Computed values

Formula, Symmetry, Case, Functional, Remark, Result, measured
LaCoO3, R-3c, (0001) in-plane biaxial strain of +0.5%, MS2, -, strain energy per atom 0.483 meV per atom; average in-plane stress (tensile positive) 1.796 GPa, -
SnGeSSe, P21/m, (001) in-plane biaxial strain of +2%, B3LYP, -, computed minimum vertical band gap 2.272 eV, -
B3 BeS, -, (111) in-plane biaxial strain of -1.5%, optPBE-vdW, -, computed bandgap energy 3.22 eV, unstrained BeS (F-43m): band gap 5.5 eV
Cu3P2O8, P-1, -, r2SCAN meta-GGA, not the ground state, mean atomic volume 10.9 Å³/atom, volume 10.82 Å³/atom (diffraction)